Relaxed structures from a DFT study of interstitial Li in Bi2Se3 (R-3m)

They can include metastable forms and reference structures, such as a clean host or a free molecule. Learned potentials proposed many of the starting structures, and made any amorphous part.

A periodic cell (Bi20LiSe30, charge +1), relaxed in r2SCAN+rVV10:
51
Lattice="-10.3616 3.5894 0 -4.1447 -4.7858 -9.76 -6.217 -5.9823 9.76" pbc="T T T"
Bi -12.443 -2.398 -7.869
Bi -8.313 -2.321 -7.836
Se -6.154 -3.521 -6.366
Se -12.493 0.059 -6.386
Se -14.479 -3.578 -6.282
Se -10.359 -3.539 -6.29
Li -4.149 -2.377 -4.895
Se -16.601 -4.76 -3.519
Se -12.45 -4.759 -3.508
Se -8.294 -4.776 -3.509
Se -10.346 -1.22 -3.494
Se -6.155 -1.211 -3.401
Se -14.489 -1.125 -3.431
Bi -18.661 -5.968 -1.973
Bi -10.379 -5.959 -1.974
Bi -14.534 -5.934 -1.972
Bi -6.231 -5.947 -1.961
Bi -12.399 -2.382 -1.931
Bi -8.288 -2.41 -1.919
Bi -10.329 1.165 -1.949
Bi -4.132 -2.375 -1.7
Se -12.465 -7.135 -0.056
Se -8.267 -7.129 -0.056
Se -16.577 -7.151 -0.007
Se -14.511 -3.558 0
Se -10.35 -3.582 -0.024
Se -6.24 -3.595 0.037
Se -12.389 -0.003 0.034
Se -8.28 0.013 -0.015
Se -4.131 0.059 0.034
Bi -10.369 -8.36 1.675
Bi -12.46 -4.762 1.901
Bi -8.269 -4.784 1.94
Bi -16.57 -4.73 1.896
Bi -2.035 -1.204 1.934
Bi -14.482 -1.182 1.953
Bi -10.325 -1.209 1.952
Bi -6.201 -1.173 1.951
Se -10.374 -6.021 3.404
Se -6.206 -5.954 3.487
Se -14.514 -5.915 3.472
Se -12.41 -2.383 3.482
Se -8.259 -2.381 3.497
Se -4.12 -2.349 3.487
Se -8.344 -7.209 6.342
Se -14.5 -3.6 6.268
Se -10.377 -3.565 6.26
Se -6.231 -3.595 6.251
Bi -12.415 -4.74 7.848
Bi -8.316 -4.744 7.806
Se -16.583 -2.418 9.702

A periodic cell (Bi20LiSe30, charge +1), relaxed in r2SCAN+rVV10 with forces of up to 0.17 eV/Å left:
51
Lattice="-10.3616 3.5894 0 -4.1447 -4.7858 -9.76 -6.217 -5.9823 9.76" pbc="T T T"
Bi -8.329 -2.403 -8.109
Bi -12.501 -2.351 -7.849
Se -10.337 -3.554 -6.369
Se -6.304 -3.57 -6.382
Se -14.547 -3.571 -6.295
Se -12.476 0.027 -6.282
Li -8.353 -2.548 -4.964
Se -16.621 -4.781 -3.525
Se -12.466 -4.795 -3.53
Se -6.312 -1.255 -3.452
Se -14.53 -1.243 -3.52
Se -8.31 -4.755 -3.439
Se -10.35 -1.24 -3.425
Bi -18.715 -5.961 -1.995
Bi -14.553 -5.984 -1.994
Bi -10.417 -5.979 -1.969
Bi -4.158 -2.445 -1.971
Bi -6.208 -5.999 -1.935
Bi -12.473 -2.431 -1.926
Bi -10.388 1.214 -1.927
Bi -8.318 -2.391 -1.724
Se -16.651 -7.17 -0.073
Se -12.441 -7.165 -0.065
Se -4.188 -0.045 -0.071
Se -8.33 -7.181 -0.008
Se -14.53 -3.613 -0.029
Se -10.423 -3.624 0.025
Se -6.211 -3.619 0.029
Se -12.471 -0.016 -0.024
Se -8.314 0.028 0.022
Bi -10.382 -8.345 1.891
Bi -16.635 -4.797 1.91
Bi -12.446 -4.811 1.943
Bi -8.302 -4.8 1.943
Bi -14.51 -1.234 1.944
Bi -10.385 -1.205 1.944
Bi -6.219 -1.234 1.923
Bi -2.122 -1.231 1.884
Se -14.552 -6.056 3.411
Se -10.387 -5.989 3.494
Se -6.235 -6.003 3.482
Se -12.445 -2.413 3.498
Se -8.304 -2.381 3.481
Se -4.157 -2.406 3.48
Se -8.319 -7.214 6.244
Se -14.564 -3.596 6.237
Se -10.413 -3.619 6.229
Se -6.274 -3.587 6.221
Bi -12.501 -4.775 7.784
Bi -8.341 -4.797 7.767
Se -6.248 -5.982 9.74

A periodic cell (Bi38LiSe57, charge +1), relaxed in r2SCAN+rVV10:
96
Lattice="-4.1447 9.5717 -9.76 -14.5063 3.5894 0 -4.1447 11.9646 9.76" pbc="T T T"
Se -4.151 9.569 -9.746
Bi -6.201 8.382 -7.774
Bi -16.58 11.962 -7.823
Bi -12.438 11.956 -7.821
Bi -8.29 11.988 -7.785
Se -14.508 10.768 -6.264
Se -16.569 14.371 -6.281
Se -12.439 14.365 -6.279
Se -8.305 14.397 -6.267
Se -4.127 7.17 -6.244
Se -10.367 10.786 -6.24
Se -6.203 10.793 -6.249
Se -10.378 5.96 -3.513
Se -6.214 5.967 -3.522
Se -16.579 9.573 -3.497
Se -12.455 9.583 -3.517
Se -8.294 9.577 -3.526
Se -4.135 9.577 -3.527
Se -14.526 13.195 -3.508
Se -10.369 13.198 -3.51
Se -6.211 13.182 -3.521
Se -16.561 16.772 -3.508
Se -8.281 16.756 -3.481
Se -12.428 16.814 -3.411
Bi -8.292 4.764 -1.978
Bi -10.38 8.371 -1.987
Bi -6.214 8.371 -1.99
Bi -12.454 11.991 -1.977
Bi -8.292 11.981 -1.984
Bi -18.644 15.566 -1.982
Bi -12.441 4.779 -1.925
Bi -4.144 4.796 -1.942
Bi -14.507 8.378 -1.938
Bi -16.591 11.971 -1.949
Bi -14.529 15.568 -1.924
Bi -10.327 15.559 -1.907
Bi -6.208 15.553 -1.931
Bi -16.584 19.132 -1.906
Bi -8.267 19.127 -1.9
Bi -12.422 19.147 -1.672
Se -8.291 7.149 -0.066
Se -10.392 10.787 -0.066
Se -6.193 10.787 -0.062
Se -10.356 3.589 0.001
Se -6.218 3.59 -0.001
Se -2.081 3.592 -0.002
Se -12.43 7.184 -0.016
Se -4.154 7.189 -0.02
Se -14.508 10.777 -0.013
Se -16.589 14.371 -0.006
Se -12.44 14.363 0.002
Se -8.286 14.354 -0.004
Se -18.645 17.936 0.005
Se -20.725 21.529 0.012
Se -16.573 21.527 0.018
Se -14.533 17.931 0.06
Se -10.334 17.93 0.063
Se -12.434 21.567 0.064
Bi -8.303 9.57 1.669
Bi -14.502 5.991 1.924
Bi -10.359 5.959 1.901
Bi -6.239 5.966 1.904
Bi -16.593 9.588 1.921
Bi -12.46 9.592 1.898
Bi -4.143 9.584 1.904
Bi -6.196 13.149 1.921
Bi -14.518 13.166 1.929
Bi -10.398 13.158 1.904
Bi -18.642 20.335 1.948
Bi -16.588 16.742 1.981
Bi -12.434 16.737 1.98
Bi -8.272 16.726 1.976
Bi -14.513 20.347 1.988
Se -10.317 8.41 3.402
Se -6.275 8.404 3.406
Se -8.297 11.903 3.409
Se -14.507 8.396 3.472
Se -16.598 11.973 3.48
Se -12.445 11.963 3.478
Se -18.671 15.535 3.506
Se -14.515 15.536 3.519
Se -10.358 15.519 3.507
Se -6.201 15.522 3.506
Se -16.591 19.14 3.525
Se -12.432 19.14 3.524
Li -8.297 9.571 4.876
Se -14.489 10.761 6.278
Se -16.581 14.339 6.287
Se -12.421 14.32 6.266
Se -8.287 14.351 6.277
Se -18.663 17.934 6.279
Se -10.308 10.74 6.353
Se -6.265 10.736 6.355
Bi -14.496 13.146 7.837
Bi -10.342 13.179 7.854
Bi -6.222 13.186 7.856

A periodic cell (Bi38LiSe57, charge +1), relaxed in r2SCAN+rVV10 with forces of up to 0.12 eV/Å left:
96
Lattice="-4.1447 9.5717 -9.76 -14.5063 3.5894 0 -4.1447 11.9646 9.76" pbc="T T T"
Bi -8.29 11.962 -7.855
Bi -16.586 11.943 -7.838
Bi -12.439 11.979 -7.804
Se -4.151 7.173 -6.295
Se -14.511 10.775 -6.271
Se -10.347 10.784 -6.279
Se -6.205 10.773 -6.311
Se -16.585 14.35 -6.312
Se -12.452 14.388 -6.299
Se -8.288 14.368 -6.321
Se -10.361 5.972 -3.502
Se -6.218 5.985 -3.478
Se -16.603 9.585 -3.5
Se -12.441 9.579 -3.505
Se -8.281 9.579 -3.506
Se -4.17 9.608 -3.488
Se -14.51 13.201 -3.489
Se -10.361 13.185 -3.501
Se -6.206 13.182 -3.488
Se -8.279 16.749 -3.462
Se -12.426 16.757 -3.46
Se -16.569 16.813 -3.375
Bi -14.524 8.372 -1.981
Bi -10.356 8.372 -1.98
Bi -16.597 11.991 -1.974
Bi -12.432 11.981 -1.975
Bi -8.283 11.98 -1.975
Bi -8.288 4.8 -1.934
Bi -4.143 4.79 -1.932
Bi -6.226 8.381 -1.943
Bi -6.221 15.546 -1.901
Bi -18.676 15.564 -1.908
Bi -14.46 15.556 -1.892
Bi -10.35 15.553 -1.923
Bi -12.418 19.133 -1.899
Bi -8.281 19.136 -1.915
Bi -16.56 19.159 -1.672
Se -12.441 7.14 -0.076
Se -14.546 10.788 -0.074
Se -10.336 10.784 -0.062
Se -10.366 3.586 -0.007
Se -6.227 3.585 -0.01
Se -2.068 3.594 -0.017
Se -8.3 7.188 -0.02
Se -4.143 7.185 -0.015
Se -6.232 10.777 -0.011
Se -12.43 14.347 -0.005
Se -8.284 14.343 0.002
Se -16.585 14.361 -0.006
Se -18.678 17.93 0.049
Se -10.368 17.939 0.003
Se -20.719 21.524 0.008
Se -12.443 21.531 0.003
Se -14.474 17.927 0.059
Se -16.578 21.571 0.057
Bi -12.456 9.567 1.637
Bi -14.507 5.949 1.882
Bi -10.39 5.954 1.882
Bi -6.234 5.987 1.901
Bi -16.608 9.587 1.88
Bi -8.285 9.581 1.891
Bi -4.158 9.572 1.913
Bi -10.348 13.144 1.91
Bi -14.543 13.152 1.893
Bi -8.289 16.741 1.929
Bi -10.371 20.331 1.918
Bi -6.228 13.148 1.96
Bi -16.583 16.731 1.959
Bi -12.423 16.724 1.957
Bi -18.661 20.339 1.966
Bi -14.495 20.341 1.964
Se -14.453 8.402 3.372
Se -10.433 8.398 3.367
Se -12.448 11.883 3.379
Se -16.592 11.955 3.45
Se -6.231 8.374 3.451
Se -8.303 11.941 3.479
Se -18.657 15.53 3.488
Se -14.504 15.513 3.478
Se -10.345 15.517 3.478
Se -6.23 15.545 3.492
Se -16.575 19.132 3.489
Se -12.417 19.128 3.485
Li -12.464 9.442 4.829
Se -6.224 10.757 6.305
Se -16.569 14.322 6.283
Se -12.436 14.359 6.298
Se -8.307 14.35 6.295
Se -18.671 17.929 6.263
Se -14.446 10.742 6.373
Se -10.419 10.736 6.361
Bi -6.223 13.161 7.839
Bi -16.581 16.731 7.787
Bi -14.488 13.183 7.862
Bi -10.365 13.184 7.858
Se -18.646 15.554 9.756

A periodic cell (Bi20LiSe30, charge +1), relaxed in r2SCAN+rVV10 with forces of up to 0.12 eV/Å left:
51
Lattice="-10.3616 3.5894 0 -4.1447 -4.7858 -9.76 -6.217 -5.9823 9.76" pbc="T T T"
Bi -12.414 -2.463 -7.919
Bi -8.293 -2.395 -7.85
Se -12.431 0.008 -6.382
Se -14.472 -3.574 -6.312
Se -10.353 -3.583 -6.302
Se -6.199 -3.566 -6.319
Se -16.602 -4.801 -3.539
Se -12.448 -4.793 -3.535
Se -8.298 -4.801 -3.543
Se -14.525 -1.194 -3.509
Se -10.349 -1.199 -3.515
Se -6.212 -1.228 -3.499
Bi -18.657 -5.982 -1.964
Bi -14.525 -5.975 -2.003
Bi -10.377 -5.974 -1.975
Bi -6.245 -5.988 -2
Bi -12.437 -2.384 -1.997
Bi -8.298 -2.419 -1.99
Bi -4.224 -2.437 -1.863
Bi -10.25 1.142 -1.874
Se -16.571 -7.196 -0.053
Se -8.3 -7.174 -0.062
Se -12.453 -7.13 -0.029
Se -14.487 -3.578 -0.044
Se -10.375 -3.567 -0.046
Se -6.234 -3.609 -0.02
Se -12.441 -0.024 0.003
Se -8.241 -0.033 0.009
Se -4.15 -0.005 -0.001
Bi -10.394 -8.391 1.818
Bi -16.557 -4.808 1.804
Bi -8.31 -4.75 1.833
Bi -12.494 -4.728 1.832
Bi -14.444 -1.155 1.851
Bi -10.342 -1.21 1.931
Bi -2.051 -1.193 1.916
Bi -6.174 -1.216 1.951
Se -10.375 -5.965 3.394
Se -6.228 -5.981 3.383
Se -14.51 -5.943 3.415
Se -12.44 -2.377 3.446
Se -8.275 -2.404 3.465
Se -4.103 -2.395 3.478
Li -8.307 -7.155 4.188
Se -10.351 -3.611 6.248
Se -14.512 -3.629 6.269
Se -6.239 -3.602 6.266
Se -8.273 -7.202 6.563
Bi -12.401 -4.8 7.793
Bi -8.295 -4.706 7.893
Se -16.568 -2.409 9.737

A periodic cell (Bi20LiSe30, charge +1), relaxed in HSE06:
51
Lattice="-10.3616 3.5894 0 -4.1447 -4.7858 -9.76 -6.217 -5.9823 9.76" pbc="T T T"
Bi -12.443 -2.4 -7.873
Bi -8.311 -2.335 -7.843
Se -6.149 -3.523 -6.38
Se -12.49 0.055 -6.395
Se -14.482 -3.578 -6.306
Se -10.361 -3.541 -6.315
Li -4.148 -2.377 -4.895
Se -16.601 -4.755 -3.492
Se -12.446 -4.753 -3.481
Se -8.289 -4.767 -3.487
Se -10.347 -1.216 -3.472
Se -6.154 -1.214 -3.384
Se -14.491 -1.112 -3.406
Bi -18.666 -5.967 -1.97
Bi -10.377 -5.953 -1.969
Bi -14.536 -5.93 -1.971
Bi -6.236 -5.945 -1.958
Bi -12.401 -2.376 -1.924
Bi -8.291 -2.408 -1.913
Bi -10.333 1.173 -1.94
Bi -4.132 -2.364 -1.69
Se -12.469 -7.14 -0.062
Se -8.261 -7.133 -0.06
Se -16.573 -7.156 -0.008
Se -14.511 -3.562 0.002
Se -10.35 -3.579 -0.025
Se -6.237 -3.594 0.035
Se -12.394 0.001 0.037
Se -8.285 0.016 -0.014
Se -4.133 0.054 0.032
Bi -10.364 -8.365 1.667
Bi -12.459 -4.765 1.898
Bi -8.263 -4.788 1.933
Bi -16.57 -4.732 1.891
Bi -14.48 -1.187 1.947
Bi -10.326 -1.209 1.946
Bi -6.195 -1.173 1.946
Bi -2.033 -1.201 1.927
Se -10.371 -6.028 3.386
Se -14.515 -5.926 3.443
Se -6.207 -5.96 3.463
Se -12.413 -2.386 3.459
Se -8.259 -2.385 3.469
Se -4.118 -2.356 3.457
Se -14.497 -3.597 6.294
Se -10.377 -3.562 6.284
Se -6.237 -3.591 6.281
Se -8.349 -7.209 6.357
Bi -8.322 -4.749 7.809
Bi -12.415 -4.742 7.852
Se -16.581 -2.409 9.706

A periodic cell (Bi20LiSe30, net moment 1 μB), relaxed in HSE06:
51
Lattice="-10.3616 3.5894 0 -4.1447 -4.7858 -9.76 -6.217 -5.9823 9.76" pbc="T T T"
Bi -12.442 -2.401 -7.889
Bi -8.31 -2.328 -7.852
Se -6.151 -3.524 -6.413
Se -12.496 0.054 -6.429
Se -14.48 -3.58 -6.333
Se -10.364 -3.543 -6.341
Li -4.147 -2.376 -4.894
Se -16.603 -4.751 -3.468
Se -12.447 -4.755 -3.457
Se -8.296 -4.77 -3.458
Se -10.343 -1.218 -3.444
Se -6.149 -1.212 -3.353
Se -14.487 -1.112 -3.381
Bi -18.666 -5.964 -1.953
Bi -10.381 -5.958 -1.952
Bi -14.538 -5.928 -1.956
Bi -6.233 -5.941 -1.946
Bi -12.403 -2.377 -1.91
Bi -8.289 -2.408 -1.898
Bi -10.334 1.169 -1.93
Bi -4.132 -2.368 -1.678
Se -12.475 -7.135 -0.059
Se -8.259 -7.132 -0.062
Se -16.578 -7.15 -0.01
Se -14.51 -3.559 -0.001
Se -10.351 -3.582 -0.022
Se -6.24 -3.596 0.039
Se -12.385 -0.005 0.036
Se -8.281 0.01 -0.012
Se -4.13 0.062 0.036
Bi -10.366 -8.362 1.654
Bi -12.457 -4.764 1.885
Bi -8.267 -4.79 1.923
Bi -16.571 -4.733 1.875
Bi -14.478 -1.184 1.93
Bi -10.322 -1.213 1.933
Bi -6.194 -1.177 1.93
Bi -2.034 -1.204 1.913
Se -10.373 -6.029 3.357
Se -6.203 -5.96 3.435
Se -14.518 -5.922 3.421
Se -12.411 -2.386 3.434
Se -8.257 -2.39 3.445
Se -4.119 -2.356 3.436
Se -14.496 -3.598 6.319
Se -10.38 -3.561 6.31
Se -6.234 -3.588 6.302
Se -8.346 -7.205 6.389
Bi -8.319 -4.743 7.824
Bi -12.417 -4.74 7.867
Se -16.585 -2.417 9.702

A periodic cell (Bi20LiSe30, charge +1), relaxed in DD-RSH-CAM:
51
Lattice="-10.3616 3.5894 0 -4.1447 -4.7858 -9.76 -6.217 -5.9823 9.76" pbc="T T T"
Bi -12.441 -2.402 -7.872
Bi -8.311 -2.325 -7.84
Se -6.153 -3.523 -6.379
Se -12.493 0.055 -6.399
Se -14.479 -3.582 -6.295
Se -10.358 -3.543 -6.303
Li -4.149 -2.377 -4.895
Se -16.602 -4.755 -3.505
Se -12.45 -4.755 -3.495
Se -8.294 -4.774 -3.496
Se -10.346 -1.217 -3.481
Se -6.155 -1.206 -3.387
Se -14.49 -1.121 -3.417
Bi -18.664 -5.966 -1.971
Bi -10.381 -5.956 -1.971
Bi -14.535 -5.931 -1.97
Bi -6.234 -5.944 -1.958
Bi -12.401 -2.379 -1.928
Bi -8.29 -2.408 -1.916
Bi -10.331 1.168 -1.946
Bi -4.134 -2.371 -1.697
Se -12.465 -7.134 -0.056
Se -8.267 -7.13 -0.056
Se -16.577 -7.151 -0.007
Se -14.511 -3.559 0
Se -10.35 -3.582 -0.024
Se -6.24 -3.595 0.038
Se -12.389 -0.003 0.034
Se -8.28 0.013 -0.015
Se -4.131 0.059 0.034
Bi -10.366 -8.363 1.672
Bi -12.457 -4.764 1.899
Bi -8.267 -4.788 1.938
Bi -16.568 -4.734 1.893
Bi -14.479 -1.186 1.949
Bi -10.322 -1.211 1.948
Bi -6.199 -1.177 1.948
Bi -2.033 -1.206 1.931
Se -10.374 -6.025 3.391
Se -6.205 -5.958 3.473
Se -14.514 -5.919 3.458
Se -12.41 -2.385 3.469
Se -8.259 -2.385 3.484
Se -4.12 -2.353 3.473
Se -14.501 -3.597 6.281
Se -10.378 -3.561 6.274
Se -6.231 -3.591 6.264
Se -8.344 -7.205 6.355
Bi -8.317 -4.741 7.809
Bi -12.418 -4.736 7.852
Se -16.583 -2.418 9.702

A periodic cell (Bi20LiSe30, net moment 1 μB), relaxed in DD-RSH-CAM:
51
Lattice="-10.3616 3.5894 0 -4.1447 -4.7858 -9.76 -6.217 -5.9823 9.76" pbc="T T T"
Bi -12.442 -2.4 -7.882
Bi -8.309 -2.328 -7.846
Se -6.151 -3.523 -6.397
Se -12.495 0.055 -6.413
Se -14.479 -3.579 -6.316
Se -10.364 -3.541 -6.325
Li -4.147 -2.376 -4.894
Se -16.604 -4.752 -3.485
Se -12.448 -4.756 -3.473
Se -8.296 -4.771 -3.474
Se -10.343 -1.22 -3.461
Se -6.149 -1.213 -3.37
Se -14.488 -1.113 -3.398
Bi -18.666 -5.964 -1.96
Bi -10.381 -5.958 -1.959
Bi -14.538 -5.928 -1.963
Bi -6.233 -5.941 -1.953
Bi -12.403 -2.378 -1.917
Bi -8.289 -2.408 -1.905
Bi -10.334 1.169 -1.937
Bi -4.132 -2.368 -1.685
Se -12.475 -7.135 -0.059
Se -8.259 -7.132 -0.062
Se -16.578 -7.15 -0.01
Se -14.51 -3.559 -0.001
Se -10.351 -3.582 -0.022
Se -6.24 -3.596 0.039
Se -12.385 -0.005 0.036
Se -8.281 0.01 -0.012
Se -4.13 0.062 0.036
Bi -10.365 -8.362 1.661
Bi -12.457 -4.764 1.892
Bi -8.266 -4.789 1.929
Bi -16.571 -4.732 1.882
Bi -14.477 -1.183 1.937
Bi -10.322 -1.212 1.94
Bi -6.194 -1.176 1.937
Bi -2.034 -1.203 1.92
Se -10.373 -6.028 3.374
Se -14.517 -5.92 3.437
Se -6.203 -5.958 3.452
Se -12.411 -2.385 3.45
Se -8.257 -2.388 3.461
Se -4.119 -2.355 3.453
Se -14.496 -3.599 6.303
Se -10.38 -3.562 6.293
Se -6.235 -3.59 6.285
Se -8.347 -7.206 6.373
Bi -8.319 -4.743 7.817
Bi -12.417 -4.74 7.86
Se -16.585 -2.417 9.702
